Calculated properties

Sn3Co6V2Ti [Immm]; DFT (LDA); net spin moment 0.56 μB/atom
Fe7Al2 [P-3m1], +3.6% biaxial strain in the (0001) plane; DFT (r2SCAN); net spin moment 1.99 μB/atom
Pt3Co3Mo2CrTa3 [P-1]; DFT-PBEsol; net spin moment 0.06 μB/atom
CrBaF6 [R-3m], +1% biaxial strain in the (0001) plane, other dimensions held; MVS; net spin moment 0.25 μB/atom
quaternary Heusler MnCoNiSn [F-43m], -0.5% biaxial strain in the (001) plane; DFT (LDA); net spin moment 1.16 μB/atom; vs observed: unstrained MnCoNiSn (F-43m): saturation moment per atom 1.2 μB (5 K, magnetisation isotherm to 50 kOe)
CuNiCoTa [Pmmm], on the lattice of TaRuNiCu; r2SCAN+rVV10; net spin moment 0.00 μB/atom
TaMoVO6 [P42nm]; hybrid DFT (HSE06) (remark: not the ground state); net spin moment 0.44 μB/atom
TiCrNiAl [F-43m]; DFT (LDA); net spin moment 0.65 μB/atom
AlCo3Mn2 [Cmmm]; WC; net spin moment 1.34 μB/atom
PdCo4Fe [P3m1]; LAK; net spin moment 1.76 μB/atom
NiMnTaTi [F-43m], on the lattice of TiTaMnIr; AM05; net spin moment 0.00 μB/atom
FeMn3Co4 [Im-3m]; r2SCAN+rVV10; net spin moment 2.14 μB/atom
AuPtCuMn [Pmmm], on the lattice of MnIrPtAu; HSEsol; net spin moment 0.00 μB/atom
FeGe2 [I4/mcm], at 6 GPa; hybrid DFT (HSE06); net spin moment 0.68 μB/atom
MnZn2I6 [P-31m]; DFT (r2SCAN); net spin moment 0.56 μB/atom
MnN [P-62m]; hybrid DFT (HSE06); net spin moment 1.85 μB/atom
AlMn [P4/mmm]; DFT (r2SCAN); net spin moment 1.62 μB/atom
Ga2CoSe4 [I-42m], +0.75% biaxial strain in the (001) plane; DFT (r2SCAN); net spin moment 0.00 μB/atom
CoVZrSi2 [I-4m2]; DFT (r2SCAN); net spin moment 0.52 μB/atom
GaCo2Sc3 [P4/mmm], -3.6% uniaxial strain along [001]; DFT (LDA); net spin moment 0.09 μB/atom
Co3N [P6322], +1.5% uniaxial strain along [0001]; PBEsol+SOC; net spin moment 0.67 μB/atom
NiV [Pm-3m]; hybrid DFT (HSE06); net spin moment 1.50 μB/atom
D019 Fe3Ga [P63/mmc], +1.6% biaxial strain in the (10-10) plane, other dimensions held; optB86b-vdW; net spin moment 1.63 μB/atom
Co4FeGe3 [P4/mmm]; HSEsol; net spin moment 1.03 μB/atom